With hybrid DFT (HSE06), we obtain for Ca<sub>6</sub>ON<sub>2</sub>F<sub>3</sub> [No. 12] a calculated minimum direct band gap of 1.56 eV.
With r²SCAN+SOC, we obtain for CoIrCuGe [F-43m] a MAE/V of -4.85 MJ/m³ and a magnetic anisotropy energy (MAE) of -1.5 meV per magnetic atom.
With r²SCAN+rVV10, we obtain for the 189Os Mössbauer spectrum of Na<sub>3</sub>OsBr<sub>8</sub> [No. 21] a quadrupolar coupling constant at the Os nucleus of -1.31 mm/s, a principal component of the electric field gradient at the osmium site of -1.84 ×10²¹ V/m² and an EFG asymmetry parameter η at the Os site of 0.66.
With r²SCAN with HSE06 band edges, we obtain for Cr<sub>Sc</sub> in Au<sub>3</sub>ScO<sub>6</sub> [No. 2] (in equilibrium with the host's decomposition products) a formation energy for E<sub>F</sub> in the middle of the band gap of 0.93 eV.
Calculations on Ca<sub>2</sub>CuAuN [No. 11] with DFT (r2SCAN) yield a magnitude of the Au quadrupole coupling constant of 419 MHz and a maximum gold nuclear quadrupole resonance (NQR) frequency of 217 MHz.
Calculations on Ce(OH)2Cl [P21/m] with hybrid DFT (HSE06) yield a calculated bandgap energy of 4.3 eV.
With hybrid DFT (HSE06), we obtain for Mn<sub>W</sub> in W<sub>25</sub>O<sub>75</sub> glass (at.%) (remark: this method failed its lab check; a learned potential made the glass) a CTL standard deviation across sites, (-3/-4), relative to E<sub>VBM</sub> of 0.47 eV.
Calculations on the 197Au Mössbauer spectrum of Y<sub>2</sub>AuSi [No. 11] with DFT (r2SCAN) yield a quadrupolar splitting for Au of 2.17 mm/s, a principal component of the electric field gradient at the gold site of 19.2 ×10²¹ V/m² and an EFG asymmetry parameter η at the Au site of 0.64.
With DFT (r2SCAN), we obtain for Y<sub>2</sub>IrAl<sub>7</sub>Ge<sub>4</sub> [No. 113] a principal component of the electric field gradient at the iridium site of 15.1 ×10²¹ V/m², an EFG asymmetry parameter η at the Ir site of 0.00, a magnitude of the Ir quadrupole coupling constant of 298 MHz and a maximum iridium nuclear quadrupole resonance (NQR) frequency of 149 MHz.
With DFT (r2SCAN), we obtain for HfZr<sub>3</sub> [No. 44] an average net Bader charge per Zr atom of 0.17 e.
Calculations on tungsten sulfide selenide [No. 164] with r²SCAN+SOC (remark: The undoped crystal's own electrons and holes change the coefficient by 10 μV/K or more up to 10¹⁸ per cm³ at 600 K and up to 10¹⁹ at 900 K, and the second set's often at heavier doping and lower temperature too. Those values hang on the gap, and on giving electrons and holes the same relaxation time. r2SCAN usually makes a gap too narrow. HSE06 gives these bands a gap of 0.96 eV) yield a ratio of c-axis electrical conductivity to relaxation time at 600 K without doping of 0.00025 ×10¹⁸ per Ω m s and a ratio of c-axis electrical conductivity to relaxation time at 900 K without doping of 0.0072 ×10¹⁸ per Ω m s.
With hybrid DFT (HSE06), we obtain for Te on Sb's site in GeSb2Te4 [R3m] (site 3a at 0 0 0.24) (remark: further charges may be stable) a (+/−) level relative to the valence band maximum of 0.06 eV and a (+/−) level's depth below the conduction band minimum of 0.34 eV.
With DFT (r2SCAN), we obtain for BaRhIrGa<sub>2</sub> [No. 129] a principal component of the electric field gradient at the iridium site of -10.4 ×10²¹ V/m², an EFG asymmetry parameter η at the Ir site of 0.00, a magnitude of the Ir quadrupole coupling constant of 204 MHz and a maximum iridium nuclear quadrupole resonance (NQR) frequency of 102 MHz.
Calculations on the 193Ir Mössbauer spectrum of BaIr<sub>2</sub>Ge<sub>2</sub> [No. 139] with DFT (r2SCAN) yield a quadrupolar splitting for Ir of 1.63 mm/s, a principal component of the electric field gradient at the iridium site of 10.6 ×10²¹ V/m² and an EFG asymmetry parameter η at the Ir site of 0.00.
Calculations on the 193Ir Mössbauer spectrum of KNiIrBr<sub>6</sub> [No. 149] with r²SCAN+rVV10 yield a quadrupolar splitting for Ir of 0.34 mm/s, a principal component of the electric field gradient at the iridium site of 2.22 ×10²¹ V/m² and an EFG asymmetry parameter η at the Ir site of 0.00.
With DFT (r2SCAN), we obtain for the 197Au Mössbauer spectrum of LaYAuSi3 [Fmmm] a quadrupolar splitting for Au of 0.95 mm/s, a principal component of the electric field gradient at the gold site of 8.57 ×10²¹ V/m² and an EFG asymmetry parameter η at the Au site of 0.55.
With r²SCAN+rVV10, we obtain for Na<sub>2</sub>AuSbCl<sub>6</sub> [No. 1] a principal component of the electric field gradient at the gold site of -36.4 ×10²¹ V/m², an EFG asymmetry parameter η at the Au site of 0.29, a magnitude of the Au quadrupole coupling constant of 481 MHz and a maximum gold nuclear quadrupole resonance (NQR) frequency of 244 MHz.
With hybrid DFT (HSE06), we obtain for KCuVCl<sub>5</sub> [No. 15] a calculated bandgap energy of 1.7 eV.
Calculations on N on O's site in Ba2MgMoO6 [Fm-3m] with r²SCAN with HSE06 band edges (remark: further charges may be stable) yield a (3+/2+) level relative to the valence band maximum of 0.71 eV, a (2+/−) level relative to the valence band maximum of 1.56 eV and a (2+/−) level's depth below the conduction band minimum of 1.89 eV.
With r²SCAN+U, we obtain for Co<sub>3</sub>MnO<sub>8</sub> [No. 186] a net magnetization of 0.0 μB/atom.
Calculations on BaIn<sub>2</sub>PaCl<sub>8</sub> [No. 47] with r²SCAN+rVV10 yield a calculated electronic band gap E<sub>g</sub> with SOC included of 0.78 eV.
With DFT (r2SCAN), we obtain for wurtz-kesterite Li<sub>2</sub>ZnSnS<sub>4</sub> a m* (hole polaron) of 1.8 m_0.
With r²SCAN+SOC, we obtain for ZrMn<sub>2</sub>C<sub>2</sub> [No. 164] a local orbital moment on Mn for spin quantisation along the c axis of 0.007 Bohr magnetons and a m<sub>orb</sub>(Mn) for M ∥ a of 0.015 Bohr magnetons.
Calculations on K3NpSb3Se8 [R-3m] with r²SCAN+rVV10 yield a net magnetization of 0.0 μB/atom.
Measurements on Sm5Rh4 (Pnma) find a formation enthalpy of -598.5 kJ/mol (direct synthesis calorimetry at 1273 K). With DFT (r2SCAN), we obtain for Sm<sub>5</sub>Rh<sub>4</sub> [No. 62] an E<sub>form</sub> of -0.8 eV atom⁻¹.
Calculations on VMnGe [No. 62] with r²SCAN+SOC yield a m<sub>orb</sub>(Mn) for M ∥ a of 0.020 Bohr magnetons and a μ<sub>orb</sub> of Mn (spins ∥ b) of 0.018 Bohr magnetons.
With r²SCAN+SOC, we obtain for Ti<sub>4</sub>VMn<sub>5</sub> [No. 123] a MAE/V of 0.0014 MJ/m³ and a magnetic anisotropy energy (MAE) of 0.0002 meV per magnetic atom.
Calculations on C on O's site in corundum-type In2O3 [R-3c] with r²SCAN with HSE06 band edges yield a (3+/2+) level's depth below the conduction band minimum of 0.17 eV, a (2+/−) level relative to the valence band maximum of 2.60 eV and a (2+/−) level's depth below the conduction band minimum of 0.14 eV.
With r²SCAN with HSE06 band edges, we obtain for W<sub>Mg</sub> in Mg<sub>3</sub>WO<sub>6</sub> [No. 148] (at the chemical potential limit most favorable to the defect) (remark: further charges may be stable) a defect formation energy ΔH<sub>D</sub>,q (q = +3, E<sub>F</sub> = E<sub>V</sub>) of -8.79 eV, a defect formation energy ΔH<sub>D</sub>,q (q = +2, E<sub>F</sub> = E<sub>V</sub>) of -5.58 eV, a defect formation energy ΔH<sub>D</sub>,q (q = +1, E<sub>F</sub> = E<sub>V</sub>) of -1.86 eV, a defect formation energy ΔH<sub>D</sub>,q (q = 0, E<sub>F</sub> = E<sub>V</sub>) of 2.18 eV, a defect formation energy ΔH<sub>D</sub>,q (q = -1, E<sub>F</sub> = E<sub>V</sub>) of 6.74 eV and a defect formation energy ΔH<sub>D</sub>,q (q = -2, E<sub>F</sub> = E<sub>V</sub>) of 11.64 eV.
Calculations on MgNiAu2 [P4/mmm] with DFT (r2SCAN) yield a principal component of the electric field gradient at the gold site of -13.1 ×10²¹ V/m², an EFG asymmetry parameter η at the Au site of 0.65, a magnitude of the Au quadrupole coupling constant of 174 MHz and a maximum gold nuclear quadrupole resonance (NQR) frequency of 92.7 MHz.
With HSE06+SOC, we obtain for p-type transport in BiSb<sub>3</sub>Te<sub>6</sub> [No. 160] a thermoelectric power at 600 K and a carrier density of 1e+21 cm⁻³ of 42 μV K⁻¹.
With r²SCAN+SOC, we obtain for discandium trisulfide [No. 2] an intrinsic S(900 K) along the σ<sub>max</sub> axis of 0 μV K⁻¹.